Cu3AgTiTe4 (I222) by r²SCAN -> cell length a 5.997 Å, unit cell dimension b 6.235 Å, cell length c 12.01 Å, mass density 6.336 g cm⁻³, average nearest-neighbor distance 2.588 Å, minimum distance from Ti to its nearest neighbors 2.674 Å
cubic Ti₃As (No. 223) by PBEsol -> cell volume per atom 15 Å^3/atom
tetragonal ordered NiIr₂Ga₀.₅Al₀.₅ (No. 123) by HSE06 -> theoretical E_g 0.0 eV
tetragonal HfMnPt₂ (No. 123) by WC -> density of states N(E) averaged over approximately E_F ± 0.2 eV 0.545 states/eV per atom, average electron speed at the Fermi level 3.911 10⁵ m/s, spin polarization near the Fermi level -83.25 %, largest on-site spin moment 2.844 Bohr magnetons, MCA energy (positive for easy-axis anisotropy) 0.448 meV/atom, magnetocrystalline anisotropy energy density (positive for an easy axis) 4.647 MJ/m³
rhombohedral ordered Al₀.₅Ga₁.₅NAs (No. 160) by LDA -> ΔE_f -0.4 eV per atom
tetragonal Sc₅InN₆ (No. 123) by r²SCAN -> theoretical minimum direct energy gap 0.548 eV
tetragonal SrTiNiAs₂ (No. 119) by HISS (remark: doubtful) -> theoretical E_g 0.5 eV
Ba3GeAlSn2 (Imm2), -4.5% uniaxial strain along [100] by HSE06 -> theoretical E_g 0.0 eV
tetragonal MgAg₂SnSe₄ (No. 121), ε_biax = -1.5% in the (110) plane by PBEsol -> strain energy 2.685 meV/atom, mean in-plane stress (negative in compression) -1.025 GPa
monoclinic Nb₃Co₂Rh (No. 8), P = 6 GPa by vdW-DF-C09 -> density of states N(E) averaged over approximately E_F ± 0.4 eV 1.054 states/eV per atom
delafossite ScCuO₂ (No. 166) by rigid-ion Morse (force field) -> cell volume per atom 13 Å^3/atom [expt.: volume = 12.75 Å³/atom (diffraction)]
chalcopyrite magnesium silicon phosphide (No. 122), -1.5% uniaxial strain parallel to [110] by HSE06 -> cell volume per atom 21 Å^3/atom [expt.: unstrained MgSiP2 (I-42d): volume = 20.65 Å³/atom (diffraction)]